Computed values

Compound, Symmetry, Case, Functional, Volume [Å³/atom], experimental value
TiWMn4, F-43m, -, SevenNet-l3i5 (machine-learned potential), 12, -
CdZrN2, I4_1/amd, -, DFT-r2SCAN, 13, -
Ni4CoAl5, P4/mmm, -, r²SCAN+rVV10, 12, -
PtTaBr6, C2/m, -, rev-vdW-DF2, 29, -
V3Pb, Cmcm, -, DFT-HSE06, 16, V3Pb (Pm-3n): volume = 15.04 Å³/atom (diffraction)
Cu2PtNiAl4, Fmm2, -, r²SCAN+rVV10, 13, -
Mg2AgF5, Cmcm, "(001) biaxial strain, ε = +2%", SevenNet-l3i5 (machine-learned potential), 13, -
T′-phase La2CuO4, -, -, PET-OMat-S (machine-learned potential), 15, La2CuO4 (Cmce): volume = 13.63 Å³/atom (diffraction)
Mg2SnSe4, Fd-3m, -, MS0, 25, -
orthorhombic SiS2, Ibam, -, r²SCAN+D3(BJ), 24, volume = 24.65 Å³/atom (diffraction)
MgZn4Se2Te3, R3m, -, MACE-MPA-0 (machine-learned potential), 28, -
Li2MgZrSeS3, Pm, -, DFT-PBEsol, 18, -